Calculated properties

* Ag2CdSiS4 (space group Pmn21): r²SCAN+rVV10 V/N 21.9 Å³/atom
* Pb4Ir3WO14 (space group R-3m): r²SCAN V/N 12.8 Å³/atom
* Ta7S (space group P4/nmm): r²SCAN+D4 V/N 17.7 Å³/atom
* YMgCo4 (space group F-43m): r²SCAN V/N 14.4 Å³/atom
* Mn3Pd2Ge4 (space group Pm): r²SCAN V/N 16.3 Å³/atom
* TaIrGe (space group F-43m): r²SCAN V/N 17.9 Å³/atom
* PrCoO3 (space group R-3c): r²SCAN V/N 10.8 Å³/atom [experimental value: PrCoO3 (Pm-3m): volume = 10.80 Å³/atom (diffraction)]
* AgInI2 (space group I4/mcm): r²SCAN V/N 33.9 Å³/atom
* GaAlS3 (space group P-3m1): r²SCAN+rVV10 V/N 19.9 Å³/atom
* Sc2GeO5 (space group Pnnm): HSE06 V/N 14.3 Å³/atom [experimental value: Sc2GeO5 (C2/c): volume = 12.69 Å³/atom (diffraction)]
* LuInSe2 (space group R-3m): r²SCAN+rVV10 V/N 26.9 Å³/atom
* YNb3O6 (space group Cmc21): r²SCAN V/N 12.9 Å³/atom
* 2H-tantalum(IV) sulfide (space group P63/mmc), spin polarization neglected: r²SCAN+rVV10 V/N 19.4 Å³/atom [experimental value: TaS2 (P63/mmc): volume = 19.18 Å³/atom (diffraction)]
* Sr12Be17O29 (space group F-43m): r²SCAN V/N 13.3 Å³/atom
* Ta6Co8Be15 (space group Fm-3m): r²SCAN V/N 10.3 Å³/atom
* ordered In0.25Ga0.75Sb (space group Pmn21): HSE06 V/N 30.3 Å³/atom
* Lu15BiO24 (space group R-3): r²SCAN V/N 14.2 Å³/atom
* KAg11Hg6Ge6S24 (space group P1), no spin: r²SCANh V/N 23.4 Å³/atom
* Na8Au2Te5Cl30 (space group P-1): r²SCAN+rVV10 V/N 26.7 Å³/atom
* La2AcNi6B6C3 (space group I4/mmm): r²SCAN V/N 11.9 Å³/atom
* Cu3Bi2S2 (space group I213): r²SCAN+rVV10 V/N 19.6 Å³/atom
* CsNaLiCuTe2 (space group P-4m2): HSE06+D3 V/N 25.7 Å³/atom
* La4OsMo5O24 (space group P1): r²SCANh V/N 15.0 Å³/atom
* YTh2CN2 (space group P-3m1): r²SCAN V/N 17.2 Å³/atom